Q: What does EAM (force field) give for ZrPdAg (P63/mmc, #194)?
A: The cell volume per atom is 19 Å³ per atom.

Q: What does SevenNet-0 (machine-learned potential) give for ordered Hf1.5Zr2.5InBi (Imm2, #44)?
A: The cell volume per atom is 23 Å³ per atom.

Task: estimate the r²SCAN+rVV10 result for ScW5 (C2/m, #12).
Answer: cell volume per atom 16 Å³ per atom

Q: What does MACE-MPA-0 (machine-learned potential) give for TbNbO4 (C2/c)?
A: The cell volume per atom is 13 Å³ per atom.
In experiments on it, the volume is 12.99 Å³/atom (296 K, diffraction).

Q: What does r²SCAN give for Ca2Fe2Ge2N (C2/m)?
A: The cell volume per atom is 16 Å³ per atom.

Task: estimate the PBEsol result for CaAg2SiSe4 (I222, #23).
Answer: cell volume per atom 23 Å³ per atom

Q: What does EAM (force field) give for Pd2Ag5 (C2/m, #12)?
A: The cell volume per atom is 16 Å³ per atom.

Task: estimate the GFN1-xTB (tight binding) result for In3AlGa2P6 (Cm, #8).
Answer: cell volume per atom 24 Å³ per atom